* CoAg [R-3m], (11-20) surface, 5.4 Å film: DFT (PBE) average nearest-neighbor distance 2.464 angstrom, z_max − z_min of the slab's atomic positions 4.329 angstrom, min. internuclear distance 2.282 angstrom
* orthorhombic ZnMgO2 [I212121], aluminum substituting for zinc (Al(Zn)), under -1% of biaxial strain in the (100) plane, 1 in 8: DFT (PBEsol) lattice constant a 4.497 angstrom, b-axis length 4.619 angstrom, lattice parameter c 9.100 angstrom, average bond length at the dopant site (4 nearest neighbors) 1.803 angstrom, relative change in volume per atom 0.193 %
* (001) cubic gold surface [Im-3m], 8.3 Å film: EAM (force field) specific surface energy 0.7 J/m^2; vs experiment: Au (fcc, Fm-3m): mean surface energy 1.4 J/m²
* orthorhombic lithium orthogermanate [Cmcm]: DFT-LDA heat of formation -2.2 eV atom⁻¹
* tetragonal Ca3BN3 [P4/mmm], neutral nitrogen vacancy (V(N)) (5-fold site), 28-atom cell, from the pure elements: DFT (PBEsol) (remark: doubtful: it includes the strain energy of another functional's geometry) defect formation enthalpy ΔHf 4.1 eV
* monoclinic Sn2SiGe3 [Cm]: DFT (PBE) mass density 4.947 g/cc, average nearest-neighbor distance 2.525 angstrom, lattice constant a 14.03 angstrom, b-axis length 4.236 angstrom, lattice parameter c 6.030 angstrom, β angle of the conventional unit cell 115.1 degrees
* TaMo [Cmmm], (100) surface, 11.2 Å film: DFT (PBE) N(E) within ~0.2 eV of EF 1.154 states/eV per atom
* (10-10) α-ditantalum carbide surface [P-3m1], 10.7 Å film: r2SCAN meta-GGA specific surface energy 3.8 J/m^2
* (100) orthorhombic Zn2HgSe3 surface [Imm2], 8.2 Å film: HSE06@PBE computed VBM–CBM gap 2.2 eV
* ZrSe2 [Pca21], (100) surface, 10.0 Å film: DFT (PBE) EA 3.2 eV; vs experiment: ZrSe2 (P-3m1): electron affinity 5.02 eV ((001) face, photoemission threshold minus known band gap)
* L12-ordered Au3Ag: DFT (PBEsol) heat of formation -0.1 eV atom⁻¹
* (100) tetragonal Ru2LuSi2 surface [I4/mmm], 6.2 Å film: DFT (PBEsol) E_vac − EF 4.2 eV
* HgGeSe2 [Pmn21], (100) surface, 7.8 Å film: PW91 (remark: doubtful: it includes the strain energy of another functional's geometry) specific surface energy 0.2 J/m^2
* monoclinic SnZrS4 [P2/m]: optB88-vdW N(E) within ~0.4 eV of EF 0.110 states/eV per atom
* α-ZrNI [Pmmn], sheet, 2 layers: PBE0@PBE EA 3.6 eV
* (100) B27 titanium monosilicide surface, 13.1 Å film: BLYP E_vac − EF 2.7 eV